First-principles data

compound	space group	system	experiment	method	remark	result
Ca2AgY	P4mm, No. 99	-	-	DFT (PBEsol)	-	room-temperature resistivity 46.2 μΩ·cm
MgTe	P4_2/mnm, No. 136	at 1 GPa	MgTe (β, wurtzite, P63mc) at ambient pressure: static permittivity = 6.1	DFT-LDA	-	static dielectric constant ε_0 7.5
TiO2	Fd-3m, No. 227	-	-	HSE06 hybrid DFT	-	lowest optical-branch frequency at the BZ center (negative for an imaginary mode) -121.5 cm^-1
monoclinic As2Te3	-	+1% biaxial strain in the (001) plane	-	r²SCAN+D4+SOC	-	strain energy E_s 1.030 meV/atom; mean in-plane stress σ_∥ (positive = tensile) 0.547 GPa
LiCa4B3N6	Im-3m, No. 229	on the lattice of LiSr4B3N6	-	DFT-LDA	-	static dielectric constant ε_0 52.0
CuSnF6	P-1, No. 2	-	-	vdW-DF-cx	-	net spin moment 0.12 μ_B/atom
InGa2Sb3	C222, No. 21	-	-	AM05	-	calculated bandgap energy 0.00 eV
SnPb3STeSe2	Pmm2, No. 25	+1% uniaxial strain along [100]	-	PET-OMat-S (machine-learned potential)	-	cell volume per atom 30.6 A^3/atom
HgGa4Sb4Te	R3m, No. 160	+2% uniaxial strain along [11-20], other dimensions held	-	r2SCAN meta-GGA	doubtful: differences from other cells or methods may come from unequal k-meshes, smearings or other settings	lowest optical-branch frequency at the BZ center (negative for an imaginary mode) 21.39 cm^-1
YZr3Al8	R3m, No. 160	-	-	HSE06 hybrid DFT	-	cell volume per atom 18.2 A^3/atom
TiPt5	Cmmm, No. 65	-	-	DFT (PBEsol)	-	calculated bandgap energy 0.00 eV
In2GaAs2Sb	P1, No. 1	-	-	r2SCAN meta-GGA	-	density 5.536 g cm⁻³; mean distance to the closest neighbouring atom 2.566 Å; Ga–neighbour distance averaged over the 4 closest atoms 2.543 Å
CoPtSi4	P4/mmm, No. 123	-	-	SOGGA	-	cell volume per atom 13.9 A^3/atom
SnSi3	P-3m1	+1.5% uniaxial strain along [0001]	-	MS0	-	strain energy E_s 2.893 meV/atom; uniaxial stress (+ tensile, − compressive) 2.597 GPa
ZnHfN2	P3m1, No. 156	-	-	SCAN+rVV10	-	calculated bandgap energy 2.63 eV
Fe3Ga	Immm, No. 71	+1% uniaxial strain along [010]	-	PET-OMat-S (machine-learned potential)	without LO-TO splitting	top zone-centre optical mode 276 cm^-1
Nb2OSe3	P3m1, No. 156	-	-	r²SCAN+D3(BJ)	-	density of states within about 0.2 eV of the Fermi energy 0.945 states/eV per atom
Cs2Sn2Cl5I	Amm2, No. 38	-1% biaxial strain in the (001) plane	-	DFT (PBEsol)	-	strain energy E_s 1.273 meV/atom; mean in-plane stress σ_∥ (positive = tensile) -0.586 GPa
V	Fddd, No. 70	-	V (Im-3m): volume = 13.94 Å³/atom (diffraction)	r²SCAN+SOC	-	cell volume per atom 13.4 A^3/atom
MoRuNi2	I-4m2, No. 119	-	-	r2SCAN meta-GGA	-	lattice constant a 3.691 Å; length of lattice vector c 7.340 Å; density 10.44 g cm⁻³; mean distance to the closest neighbouring atom 2.602 Å
Ba3Sr2N2S2	Cm, No. 8	-	-	r2SCAN meta-GGA	-	effective mass of electrons 0.37 m_0
BaBiAsO6	P312, No. 149	-	-	r2SCAN meta-GGA	-	effective mass of electrons 0.50 m_0
Sr2AgAuO4	C2/m	-	-	HSE06 hybrid DFT	without LO-TO splitting	top zone-centre optical mode 588 cm^-1
Al3PAs2	I-4m2	-	-	RPA@r²SCAN	-	heat of formation -0.71 eV per atom
Cs2LiInCl6	P-3m1, No. 164	-	-	HSE06 hybrid DFT	-	calculated bandgap energy 5.10 eV
LiMoOsGa	F-43m, No. 216	-	-	RPA@r²SCAN	-	heat of formation -0.19 eV per atom
MgY3N	Pmmm, No. 47	-	-	DFT (PBEsol)	-	heat of formation -0.74 eV per atom
IrPt3	P4/mmm	-	-	N12-SX	-	avg. Fermi velocity v_F 5.699 10⁵ m/s
HgSc4Sb4S	R3m	-	-	HSE06 hybrid DFT	doubtful	hole conductivity effective mass (directional harmonic mean) 4.541 m_0
Na2ScO6Cl	R-3, No. 148	-	-	MACE-MPA-0 (machine-learned potential)	-	lowest optical-branch frequency at the BZ center (negative for an imaginary mode) -211.1 cm^-1
ScFBrI	R3m, No. 160	-	-	r²SCAN+D3(BJ)	doubtful	hole conductivity effective mass (directional harmonic mean) 0.603 m_0
Au2CdI4	P-42m, No. 111	-	-	DFT-LDA	-	lowest optical-branch frequency at the BZ center (negative for an imaginary mode) 15.49 cm^-1